Formula  Symmetry  Case  Method  Remark  Result  measured
HfO6Pb2Sn  P4mm  biaxially strained by +1% in the (001) plane  HSE06@PBE  -  calculated smallest direct gap 3.606 eV  -
CoPt  Imm2  -  GGA-PBEsol  -  magnetic moment 1.09 μB/atom  CoPt (tetragonal, P4/mmm): saturation moment per atom = 1.18 μB (low temperature)
Al7Co4Cu3  P3m1  -  GGA-PBEsol  -  density of states within about 0.4 eV of the Fermi level 0.658 states/eV per atom; spin polarisation near the Fermi level -30.21 %; largest spin moment on one atom 1.076 μB  -
ZnIn2O4 (zinc indate)  Pnma  -1.2% [100] uniaxial strain  GGA-PBEsol  -  hole mass (harmonic mean over directions) 1.675 m_e; energy relative to the unstrained cell 1.009 meV/atom; uniaxial stress, positive in tension -2.013 GPa  -
Nb5Ti3N8  P2/m  -3% uniaxial strain along [010], other dimensions held  MACE-MPA-0 (machine-learned potential)  -  energy relative to the unstrained cell 14.89 meV/atom; uniaxial stress, positive in tension -15.83 GPa  -
cubic lanthanum oxide  Ia-3  -  GGA-PBEsol  -  lowest optical phonon at the zone centre (negative if imaginary) 75.45 cm⁻¹; mean electronic relative permittivity 4.341; long-wavelength refractive index (mean over directions) 2.084; birefringence (extraordinary less ordinary index) 0.000  La2O3 (P-3m1): electronic permittivity = 4 (refractive index squared), refractive index = 2.03 (at 589 nm)
2H-tin disulfide  -  -  PET-OMAD-S+D3(BJ) (machine-learned potential)  without LO-TO splitting  highest zone-center phonon 335 cm-1  highest zone-centre phonon = 339 cm⁻¹ (single crystal, room-temperature far-infrared reflectivity)
InNi2Sb  P2_1  at a pressure of 4 GPa  DFT-LDA  -  density of states within about 0.2 eV of the Fermi level 0.462 states/eV per atom  -
CoFe2Ni  P4/mmm  -0.5% [001] uniaxial strain  GGA-PBEsol  -  volume 11.0 Å³/atom  -
MgS  P63mc  -  r²SCAN  -  hole mass (harmonic mean over directions) 0.818 m_e  -
B2 NiAl  Pm-3m  -  DFT-LDA  -  bulk modulus 181 GPa  bulk modulus = 166 GPa
t-zirconia  -  biaxially strained by +3.6% in the (001) plane  GGA-PBEsol  without LO-TO splitting  highest zone-center phonon 618 cm-1  unstrained ZrO2 (tetragonal, P42/nmc): highest zone-centre phonon = 648 cm⁻¹ (powder, Raman spectroscopy)
HfN3TiV  P3m1  -  GGA-PBE  doubtful  density 8.792 g/cm³; mean distance to the nearest neighbour 2.140 Å; lattice constant a 3.075 Å; lattice constant c 7.367 Å; mean distance from the V site to its 6 nearest neighbours 2.122 Å  -
HfZrSn2Se8  -  sheet, +2.4% uniaxial strain along a shortest lattice vector  GGA-PBEsol  -  transverse strain in the plane -0.997 %  -
ReS2Se6W3  Pm  biaxially strained by +1.5% in the (001) plane  PBE+D3(BJ)  -  volume 19.5 Å³/atom  -
CaSbI  Fmmm  -  GGA-PBE  -  formation energy -0.87 eV/atom  -
SnSbF  P-6m2  -  PBE+D3(BJ)  -  density of states within about 0.2 eV of the Fermi level 0.447 states/eV per atom  -
MoSSe  P3m1  biaxially strained by +1.5% in the (0001) plane  DFT-LDA  -  hole mass (harmonic mean over directions) 0.717 m_e  -
ZnTe (zinc telluride)  F-43m  biaxially strained by +1% in the (110) plane  WC  -  volume 29.1 Å³/atom  unstrained ZnTe (F-43m): volume = 28.22 Å³/atom (diffraction)
O6Sr2TiZr  P4/mbm  -  GGA-PBE  -  energy relative to the I4/m order 2.718 meV/atom  -
CaMg4O5  Immm  -  DFT-LDA  -  formation energy -3.06 eV/atom  -
Ga5N6Y  P3m1  -  GGA-PBE  -  formation energy -0.52 eV/atom  -
N5Sc4Y  R-3m  +1% [0001] uniaxial strain  MACE-MPA-0+D3(BJ) (machine-learned potential)  -  energy relative to the unstrained cell 1.461 meV/atom; uniaxial stress, positive in tension 3.950 GPa  -
NbW7  P-4m2  +0.8% [100] uniaxial strain  LAK  doubtful  density of states within about 0.2 eV of the Fermi level 0.461 states/eV per atom  -
V2Se2Te  -  sheet  GGA-PBEsol  -  mean distance to the nearest neighbour 2.517 Å; height between the outermost atoms 6.551 Å; lattice constant a 3.428 Å; mean distance from the V site to its 6 nearest neighbours 2.571 Å  -
GeRu4Si3  R3  -  r²SCAN  -  volume 13.4 Å³/atom  -
CsCl-type RuV  -  biaxially strained by -2% in the (001) plane  DFT-LDA  -  volume 12.7 Å³/atom  unstrained RuV (Pm-3m): volume = 13.37 Å³/atom (diffraction)
As2Ga2InSb  P3m1  -  PET-OMAD-S (machine-learned potential)  -  volume 26.5 Å³/atom  -
LiCrO2 (lithium chromium oxide)  C2/m  -  GGA-PBEsol  -  volume 8.5 Å³/atom  LiCrO2 (R-3m): volume = 8.76 Å³/atom (diffraction)
CNTi4  I-4m2  -2% [100] uniaxial strain  GGA-PBEsol  -  volume 12.6 Å³/atom  -
PdPtSi2  Pmn2_1  -  GGA-PBEsol  -  density of states within about 0.2 eV of the Fermi level 0.244 states/eV per atom  -
CdSSeSn  -  2D sheet, biaxial strain ε_∥ = -1.6%  GGA-PBEsol  -  lowest optical phonon at the zone centre (negative if imaginary) 57.66 cm⁻¹  -